First-principles data

crystal  space group  system  method  remark  result  expt.
B2La3N4  No. 71  (1 0 0) slab, film thickness 5.4 Å  r2SCAN+SOC  -  calculated band gap 0.00 eV  -
B11 AuTi  -  Ag_Ti, substituted fraction x = 1/16  DFT-r2SCAN  -  density of states within about 0.4 eV of the Fermi level 0.662 states/eV per atom  -
BaCoSi2  -  (100) film, roughly 10 angstroms thick, using the ordered phase's crystallographic axes  SOGGA  -  work function 3.11 eV  -
dicobalt germanide  -  (100) film, slab thickness of about 7 Å  DFT-PBEsol  -  work function 4.66 eV  -
MgSnZr2  No. 139  (1 0 0) slab, film thickness 4.3 Å  r2SCAN+D3(BJ)-ATM+SOC  -  surface energy 1.53 J/m2  -
Nb3B4  C2/m  Zr substituting for Nb (7-fold site), 1 in 15  SG4  doubtful: it includes the strain energy of another functional's geometry  substitution energy 0.05 eV  -
rock-salt indium(II) selenide  -  Nb_In, substituted fraction x = 1/16  DFT-r2SCAN  doubtful  substitution energy -0.01 eV  -
Hf4Mn  No. 87  Zr_Hf, substituted fraction x = 1/20  r2SCAN-L  -  density of states within about 0.4 eV of the Fermi level 0.989 states/eV per atom  -
Ca4In3Mg  No. 166  Sn_In (14-fold site), substituted fraction x = 1/12  DFT-PBEsol  -  substitution energy -0.53 eV  -
CdS3TeZn3  No. 8  (0 1 0) slab, film thickness 9.9 Å  DFT-PBEsol  -  electron affinity 3.77 eV  -
Al2InN2P  No. 8  V_P^0 (next to 4 Al), 36 atoms per supercell  DFT-r2SCAN  -  mean outward shift of the defect site's first shell of neighbours -0.053 Å; largest shift of a host atom 0.324 Å  -
F6InRh  No. 12  sheet, 2 layers thick  r2SCAN+D3(BJ)  -  cleavage energy 0.30 J/m2  -
MoSiTa  No. 62  (1 0 0) slab, film thickness 13.6 Å  AM05  -  work function 3.07 eV  -
Au2PSr  No. 119  Te_P, substituted fraction x = 1/9  SG4  -  density of states within about 0.4 eV of the Fermi level 0.380 states/eV per atom  -
H6PtSr2  No. 64  -  DFT-r2SCAN  -  lattice constant a 13.76 Å; lattice constant b 5.627 Å; lattice constant c 5.627 Å  -
Co2InY  No. 51  Al_In, substituted fraction x = 1/8  DFT-r2SCAN  -  density of states within about 0.4 eV of the Fermi level 0.700 states/eV per atom; spin polarisation near the Fermi level -33.58 %; net spin moment of the cell 25.93 μB; largest spin moment on one atom 1.898 μB  -
ZrFe4Si2  P42/mnm  (100) surface, 3.4 Å film  DFT-PBEsol  -  mean distance to the nearest neighbour 2.270 Å; distance between the film's outermost nuclei 2.700 Å; shortest distance between two atoms 2.198 Å  -
Nb3WMo2  Cm  -  DFT-PBEsol  -  formation energy -0.10 eV/atom  -
Mg4Sn3Zn  No. 123  (1 1 0) slab, film thickness 6.8 Å  DFT-HSE06  -  calculated band gap 0.00 eV  -
Cu4Hf2Si4Ti  No. 12  V_Si^0 (next to 6 Cu, 2 Hf and 1 Ti), 33 atoms per supercell  DFT-r2SCAN  -  density of states within about 0.4 eV of the Fermi level 0.445 states/eV per atom  -
BaSr2Ag6  P6/mmm  (10-10) surface, 21.4 Å film  HISS  -  calculated band gap 0.00 eV  -
double perovskite Ba2O6ReZn  -  -  DFT-r2SCAN  -  lattice constant a 8.102 Å  a = 8.115 Å (295 K, powder X-ray diffraction)
Ba4Bi4GeSn  No. 8  -  PET-OMat-S+D3(BJ) (machine-learned potential)  -  transverse speed of sound in a polycrystal 1.326 km/s; elastic Debye temperature 132.0 K  -
Al4HfTi2  No. 139  (1 0 1) slab, film thickness 12.4 Å  r2SCAN+SOC  -  density of states within about 0.2 eV of the Fermi level 0.820 states/eV per atom  -